{"compound": "BaPbSn2O6", "space_group": "Amm2, no. 38", "system": "-0.5% biaxial strain in the (001) plane", "method": "DFT (PBEsol)", "CBM effective mass [m_e]": 0.30}
{"compound": "C16H11ClO", "space_group": "P1", "method": "TM", "direction-averaged hole mass m_h (harmonic mean) [m_e]": 2.713}
{"compound": "PtPdNi2SiGe3", "space_group": "Pm, no. 6", "system": "-2.4% uniaxial strain along [001]", "method": "optB88-vdW", "average DOS within approximately ±0.2 eV of the Fermi level [states/eV per atom]": 0.332, "elastic strain energy [meV/atom]": 2.952, "uniaxial normal stress (compression negative) [GPa]": -2.723}
{"compound": "W3CrO12", "space_group": "I4mm, no. 107", "method": "DFT (PBEsol)", "formation energy [eV/atom]": -1.99}
{"compound": "MnSe5F", "space_group": "P1", "method": "rev-vdW-DF2", "formation energy [eV/atom]": -0.36}
{"compound": "GeSi5", "space_group": "P-3m1, no. 164", "method": "r2SCAN meta-GGA", "CBM effective mass [m_e]": 0.27}
{"compound": "2H-YCuO2", "space_group": "P6_3/mmc, no. 194", "method": "MN15-L", "remark": "doubtful", "CBM effective mass [m_e]": 0.78}
{"compound": "PdO2F2", "space_group": "P-1, no. 2", "method": "DFT-LDA", "remark": "doubtful: it relaxed to a cell whose proportions differ from the given one's by over 8%; without LO-TO splitting", "highest Γ-point phonon frequency [cm-1]": 1223}
{"compound": "Sc4Ag2ZnAl", "space_group": "R-3m, no. 166", "method": "HSE03", "lowest q = 0 optical phonon frequency ν_opt (minus sign if imaginary) [cm-1]": 64.39}
{"compound": "In2Ga3P4As", "space_group": "Cm, no. 8", "system": "+2% uniaxial strain along [100], other dimensions held", "method": "HSE06 hybrid DFT", "calculated direct gap E_g,dir [eV]": 1.480, "elastic strain energy [meV/atom]": 3.893, "uniaxial normal stress (compression negative) [GPa]": 2.943}
{"compound": "Mo2VSe6", "space_group": "C2/m", "method": "rev-vdW-DF2", "atomic volume [A^3/atom]": 20.7}
{"compound": "C6H16ClN", "space_group": "P31c, no. 159", "method": "HSE06+BSE", "binding energy E_b of the lowest-energy direct exciton [eV]": 1.545, "excitation energy of the lowest-lying bright excitonic state [eV]": 5.796, "n(589 nm) with excitonic effects": 1.681}
{"compound": "Mg4LaAl3", "space_group": "P4/mmm, no. 123", "method": "HSE06 hybrid DFT", "remark": "without LO-TO splitting", "highest Γ-point phonon frequency [cm-1]": 401}
{"compound": "BaPtTeS6", "space_group": "P-31m, no. 162", "method": "MS2", "average DOS within approximately ±0.4 eV of the Fermi level [states/eV per atom]": 0.628}
{"compound": "MgInCoCl6", "space_group": "P312, no. 149", "method": "DFT (PBEsol)", "formation energy [eV/atom]": -1.10}
{"compound": "Y4AsP2Se", "space_group": "P2/m", "method": "HSE06 hybrid DFT", "calculated bandgap [eV]": 0.00}
{"compound": "WSSe", "space_group": "Pm", "method": "GFN1-xTB (tight binding)", "remark": "doubtful: it relaxed to a cell whose proportions differ from the given one's by over 8%", "atomic volume [A^3/atom]": 17.9}
{"compound": "C (carbon)", "space_group": "C2/m, no. 12", "method": "BEEF-vdW", "atomic volume [A^3/atom]": 6.1, "measured": "C (Fd-3m): volume = 5.67 Å³/atom (293 K, diffraction)"}
{"compound": "CGe13Si2", "space_group": "P3m1", "system": "-1% biaxial strain in the (0001) plane", "method": "r2SCAN meta-GGA", "average DOS within approximately ±0.4 eV of the Fermi level [states/eV per atom]": 0.056, "elastic strain energy [meV/atom]": 2.852, "average in-plane stress (tensile positive) [GPa]": -2.063}
{"compound": "TiPtO4", "space_group": "P2/m", "method": "MVS", "calculated bandgap [eV]": 0.39}
{"compound": "C18H16Cl2N4O2S2", "space_group": "P-1", "method": "HSE06+D3", "calculated bandgap [eV]": 3.56}
{"compound": "Pt2In", "space_group": "P6_3/mmc, no. 194", "system": "at 15 GPa", "method": "rVV10", "average DOS within approximately ±0.2 eV of the Fermi level [states/eV per atom]": 0.293}
{"compound": "TiNi2Al", "space_group": "Fm-3m, no. 225", "method": "DFT-LDA", "remark": "doubtful: it includes the strain energy of another functional's geometry", "formation energy [eV/atom]": -0.65}
{"compound": "Pd4Ge", "space_group": "P-1, no. 2", "method": "HSE06 hybrid DFT", "calculated bandgap [eV]": 0.00}